DFT results

r²SCAN gives CrNi3B4 [Pm] a crystal density of 7.03 g cm⁻³, a decomposition energy (negative if stable) of 31 meV/atom, an atomisation energy per atom of 5.56 eV per atom and a DOS(EF) of 0.37 per eV per atom.
r²SCAN gives MgAgSb [P-62m, No. 189] a computed bandgap of 0.00 eV. In experiments on MgAgSb (I-4c2), the band gap is 0.16 eV (estimate from experiment).